C₁₆H₁₁ClO (space group P1, #1); r2SCAN+rVV10; mean atomic volume 10 Å³ per atom; vs experiment: volume = 10.22 Å³/atom (100 K, diffraction)